Computed values

[HSE06 hybrid DFT] ScInN2 [R-3m], (11-20) surface, 11.5 Å film: computed band gap = 1.29 eV
[HSE06 hybrid DFT] GaAlN2, (110) film, t_film ≈ 8 Å, surface ∥ parent {100}_cubic: computed band gap = 2.15 eV
[DFT (PBEsol)] Cr2SeTe [P4mm], sheet, 1 layer: computed band gap = 0.00 eV
[vdW-DF-cx] WMo [No. 65]: computed band gap = 0.00 eV
[r2SCAN meta-GGA] SnSi2GeO8 [C2]: computed band gap = 4.15 eV
[DFT-LDA] (11-20)-oriented NaSnN surface [No. 186], 10.0 Å thick: computed band gap = 0.71 eV
[DFT (PBEsol)] (010)-oriented TaWMo3 surface [No. 8], 6.7 Å thick: computed band gap = 0.00 eV
[HSE06@PBE] (11-20)-oriented zinc silicon nitride surface [No. 160], 6.2 Å thick: computed band gap = 2.73 eV
[DFT (PBEsol)] copper, (111) film, thickness ≈ 10 Å, In substituted for the outermost Cu: computed band gap = 0.00 eV
[HSE06@PBE] (001)-oriented NaSb surface [No. 14], 5.6 Å thick: computed band gap = 1.67 eV [experiment: bulk NaSb (monoclinic, P21/c): band gap 0.8 eV (approximate)]
[PBE0] GaLu2InO6 [R3]: computed band gap = 5.33 eV
[DFT (PBEsol)] TiRuNiAl [No. 99]: computed band gap = 0.00 eV
[DFT (PBE)] In3AlGaN2As3 [Cm], (010) surface, 7.8 Å film: computed band gap = 0.73 eV
[WC] (100)-oriented W2MoSi6 surface [No. 69], 4.5 Å thick: computed band gap = 0.00 eV
[PBE+D3(BJ)] HfSSe [P3m1], sheet, 1 layer: computed band gap = 0.73 eV
[DFT (PBE)] SnPbSi2O8 [No. 6]: computed band gap = 0.68 eV
[HSE06@PBE] Ga2TeSe, sheet: computed band gap = 1.84 eV
[DFT-LDA] (11-20)-oriented Al2PAs surface [No. 160], 4.0 Å thick: computed band gap = 2.04 eV
[HSE06@PBE] WSSe [R3m], sheet, 3 layers: computed band gap = 0.99 eV [experiment: WSSe (R3m): optical gap 1.77 eV (film, 1 layer, 295 K, micro-photoluminescence peak)]
[optB86b-vdW] zinc-blende CuCl [F-43m]: computed band gap = 0.50 eV [experiment: band gap 3.4 eV (direct)]
[PBE0@PBE] α-SnS [Pnma], (110) surface, 7.6 Å film: computed band gap = 2.26 eV [experiment: bulk SnS (herzenbergite, Pnma): band gap 1.1 eV (indirect)]
[HSE06 hybrid DFT] Cd3CoSe2S2 [No. 38]: computed band gap = 1.86 eV
[vdW-DF-C09] TaW3 [Cmmm], (010) surface, 6.8 Å film: computed band gap = 0.00 eV
[DFT-LDA] 1T-hafnium diselenide, sheet, 3-layer: computed band gap = 0.17 eV [experiment: bulk HfSe2 (P-3m1): band gap 1.1 eV]
[LAK] (11-20)-oriented Mg4CdSe5 surface [No. 160], 8.5 Å thick: computed band gap = 2.93 eV
[DFT (PBE)] (001)-oriented rock-salt hafnium carbide surface [No. 225], 16.3 Å thick: computed band gap = 0.00 eV
[PBE+D3(BJ)] CuPt-ordered InGaP2: computed band gap = 0.78 eV [experiment: band gap 1.85 eV (CuPt-ordered, 298 K, ordered alloy, smallest gap observed)]
[DFT-LDA] In2AsBi [P4mm]: computed band gap = 0.00 eV
[DFT-LDA] (110)-oriented CsCl-type rubidium bromide surface [No. 221], 8.6 Å thick: computed band gap = 3.59 eV [experiment: bulk RbBr (rock salt, Fm-3m): band gap 7.2 eV (mostly low-temperature values)]
[DFT (PBEsol)] (10-10)-oriented CsInI2 surface [No. 164], 4.5 Å thick: computed band gap = 2.30 eV
[PBE+D3(BJ)] 3R-zinc indium sulfide, sheet, 2-layer: computed band gap = 0.00 eV [experiment: bulk ZnIn2S4 (R3m): band gap 2.86 eV (300 K, direct, allowed, optical)]
[HSE06@PBE] (001)-oriented alpha-PbO2-type tin dioxide surface, 10.5 Å thick: computed band gap = 2.14 eV [experiment: SnO2 (Pbcn): band gap 3.74 eV (film, optical transmission)]